Calculated properties

We ran DFT-r2SCAN on orthorhombic V2Rh5Si (space group Pbam, orthorhombic) and found that its largest local moment is 1.10 Bohr magnetons, its J_s is 0.00 T, its magnitude of the spin polarization at the Fermi level is 0.00 % and its ferromagnetic stabilization energy relative to the lowest competing magnetic order is -7.7 meV per magnetic atom. When orthorhombic Ba10Gd4YCu15O35 (space group Pmmm, orthorhombic) is calculated with DFT-r2SCAN, the largest local moment is 6.88 Bohr magnetons, the J_s is 0.00 T, the magnitude of the spin polarization at the Fermi level is 0.00 % and the ferromagnetic stabilization energy relative to the lowest competing magnetic order is -66 meV per magnetic atom. We ran r²SCAN+U on monoclinic Fe7Si4O16 (space group P21/c, monoclinic) and found that its largest local moment is 3.99 Bohr magnetons, its J_s is 0.00 T and its ferromagnetic stabilization energy relative to the lowest competing magnetic order is -37 meV per magnetic atom. When cubic Zr6Co23 (space group Fm-3m, cubic) is calculated with DFT-r2SCAN, the largest local moment is 2.15 Bohr magnetons, the J_s is 1.02 T, the magnitude of the spin polarization at the Fermi level is 23 % and the ferromagnetic stabilization energy relative to the lowest competing magnetic order is 54 meV per magnetic atom. As measured, Ba2MnWO6 (Fm-3m) has an ordered moment of 4.5 μB (for Mn, give or take 0.1, at 2 K, by neutron diffraction, on a powder). When double perovskite Ba2MnWO6 (space group Fm-3m) is calculated with DFT-r2SCAN, the largest local moment is 4.18 Bohr magnetons, the J_s is 0.00 T and the ferromagnetic stabilization energy relative to the lowest competing magnetic order is -16 meV per magnetic atom. When monoclinic LuV2O6 (space group C2/m, monoclinic) is calculated with DFT-HSE06, the largest local moment is 0.72 Bohr magnetons and the J_s is 0.00 T. When C15 Laves phase CeIr2 is calculated with DFT-r2SCAN (remark: the magnetic order is undecided), the largest local moment is 0.36 Bohr magnetons, the J_s is 0.08 T, the magnitude of the spin polarization at the Fermi level is 4 % and the ferromagnetic stabilization energy relative to the lowest competing magnetic order is 3 meV per magnetic atom. When orthorhombic ZrTiCo (space group Imma, orthorhombic) is calculated with DFT-r2SCAN (remark: the magnetic order is undecided), the largest local moment is 0.45 Bohr magnetons, the J_s is 0.00 T, the magnitude of the spin polarization at the Fermi level is 0.00 % and the ferromagnetic stabilization energy relative to the lowest competing magnetic order is -1 meV per magnetic atom. When Bi4Mn3ScO12 (space group C2) is calculated with DFT-HSE06 (remark: the magnetic order is undecided), the largest local moment is 3.32 Bohr magnetons, the J_s is 0.55 T and the ferromagnetic stabilization energy relative to the lowest competing magnetic order is 0.0 meV per magnetic atom. When LuCrO3 (Pnma) is measured, the ordered moment is 2.51 μB (for Cr, 4.2 K). We ran DFT-r2SCAN on LuCrO3 (space group Pnma) and found that its largest local moment is 2.34 Bohr magnetons, its J_s is 0.00 T and its ferromagnetic stabilization energy relative to the lowest competing magnetic order is -27 meV per magnetic atom. When CaCuO2 (P4/mmm) is measured, the ordered moment is 0.51 μB (for Cu). We ran r²SCAN+U on CaCuO2 (space group Cmmm) and found that its largest local moment is 0.58 Bohr magnetons, its J_s is 0.00 T and its ferromagnetic stabilization energy relative to the lowest competing magnetic order is -122 meV per magnetic atom. In experiments on Li2MnO3 (C2/m), the ordered moment is 2.29 μB (for Mn, roughly, at 10 K, by neutron diffraction, on a single crystal). When layered Li2MnO3 is calculated with r²SCAN+U (remark: the magnetic order is undecided), the largest local moment is 2.61 Bohr magnetons, the J_s is 0.00 T and the ferromagnetic stabilization energy relative to the lowest competing magnetic order is 0.0 meV per magnetic atom. When orthorhombic Sr2Cu3O5 (space group Cmmm, orthorhombic) is calculated with DFT-r2SCAN, the largest local moment is 0.50 Bohr magnetons and the J_s is 0.00 T. When tetragonal Mn2FeAl3 (space group P4/mmm, tetragonal) is calculated with DFT-r2SCAN, the largest local moment is 2.83 Bohr magnetons, the J_s is 0.44 T, the magnitude of the spin polarization at the Fermi level is 8 % and the ferromagnetic stabilization energy relative to the lowest competing magnetic order is -40 meV per magnetic atom. When orthorhombic LaFeCo (space group Imma, orthorhombic) is calculated with DFT-r2SCAN, the largest local moment is 2.73 Bohr magnetons, the J_s is 0.68 T, the magnitude of the spin polarization at the Fermi level is 49 % and the ferromagnetic stabilization energy relative to the lowest competing magnetic order is 9 meV per magnetic atom. We ran DFT-PBEsol on hexagonal Gd2Fe2I (space group P63/mmc, hexagonal) (remark: the magnetic order is undecided) and found that its largest local moment is 7.03 Bohr magnetons, its J_s is 1.29 T, its magnitude of the spin polarization at the Fermi level is 12 % and its ferromagnetic stabilization energy relative to the lowest competing magnetic order is -35 meV per magnetic atom.